Simulation summary

formula & space group & system & method & remark & result & lab value \\
\hline
CuBSSe & Cc & (010) surface, 10.8 Å film & BEEF-vdW & - & theoretical minimum direct band gap 1.411 eV & - \\
MgCd2ZnO4 & C2/m & (010) surface, 4.7 Å film & HISS & - & theoretical minimum direct band gap 1.278 eV & - \\
Ag2Ga2SSe3 & C2 & (100) surface, 16.3 Å film & rev-vdW-DF2 & - & theoretical minimum direct band gap 1.054 eV & - \\
(10$\bar{1}$0)-oriented Cd$_{2}$ZnSe$_{3}$ surface & P31m & film thickness 18.8 Å & PBEsol & - & theoretical minimum direct band gap 1.141 eV & bulk Cd2ZnSe3 (alloy, P63mc): band gap = 1.99 eV (295 K, photoluminescence) \\
ZrTiO$_{4}$ & - & slab model of the (110) surface, ~7 Å thick ({100} of the parent tetragonal lattice), outermost O replaced by S & MS-B86bl & - & theoretical minimum direct band gap 1.198 eV & - \\
(100)-oriented Ga$_{3}$Al$_{2}$N$_{2}$P$_{3}$ surface & I$\bar{4}$m2 & film thickness 7.2 Å & r²SCAN+D3(BJ) & doubtful: the cells may differ in a second way, such as a distortion that only some of them made, so their differences needn't come from the stated change & theoretical minimum direct band gap 0.855 eV & - \\
ThOPo & P4/nmm & sheet, 1 layer & HSE06+D3(BJ) & - & theoretical minimum direct band gap 1.427 eV; directionally averaged hole effective mass (harmonic mean) 0.251 m0 & - \\
(11$\bar{2}$0)-oriented MgHfAs$_{2}$ surface & R$\bar{3}$m & film thickness 7.6 Å & PBEsol & - & theoretical minimum direct band gap 0.178 eV & - \\
NaF3 & R-3m & - & HSE12 & - & theoretical minimum direct band gap 4.921 eV & - \\
(11$\bar{2}$0)-oriented Cs$_{2}$SiH$_{6}$ surface & P$\bar{3}$m1 & film thickness 11.5 Å & HISS+SOC & - & theoretical minimum direct band gap 3.213 eV & - \\
Cd2HgTe3 & Cmc21 & (110) surface, 13.8 Å film & HSE12s & - & theoretical minimum direct band gap 1.789 eV & - \\
CsRhSe2 & P-3m1 & (11-20) surface, 9.7 Å film & HISS & - & theoretical minimum direct band gap 1.441 eV & - \\
TaWReS$_{6}$ & Cm & nanosheet, 1 ML & HSE06+D3(BJ) & - & theoretical minimum direct band gap 1.903 eV & - \\
Cd$_{4}$HgSe$_{5}$ & R3m & - & HSE06 & - & theoretical minimum direct band gap 0.963 eV & - \\
(010)-oriented Ag$_{2}$HgGeSe$_{3}$Te surface & Cm & film thickness 4.2 Å & HSE06 & - & theoretical minimum direct band gap 2.532 eV & - \\
TlHClBr & Cm & (010) surface, 7.5 Å film & HISS & - & theoretical minimum direct band gap 4.551 eV & - \\
(010)-oriented Cd$_{2}$HgSe$_{2}$Te surface & Cm & film thickness 6.6 Å & HISS & - & theoretical minimum direct band gap 2.280 eV & - \\
CuC$_{2}$NH$_{2}$Br & P$\bar{1}$ & nanosheet, 1 ML & HISS & - & theoretical minimum direct band gap 2.565 eV & - \\
SrHOI & P63mc & (11-20) surface, 6.3 Å film & HISS & - & theoretical minimum direct band gap 5.169 eV & - \\
SrMoO$_{4}$ & Cmcm & - & HSE12 & - & theoretical minimum direct band gap 6.131 eV & - \\
TlCl$_{2}$Br & Cm & nanosheet, 1 ML & HISS+SOC & - & theoretical minimum direct band gap 3.603 eV & - \\
Ba$_{3}$ZnN$_{2}$O & P4/mmm & - & LDA & - & theoretical minimum direct band gap 0.350 eV & - \\
AgAuS$_{2}$ & C2/m & - & HISS & - & theoretical minimum direct band gap 2.011 eV & - \\
(100)-oriented Hg$_{2}$ZnS$_{3}$ surface & Cmc2$_{1}$ & film thickness 12.1 Å & HISS & - & theoretical minimum direct band gap 2.353 eV & - \\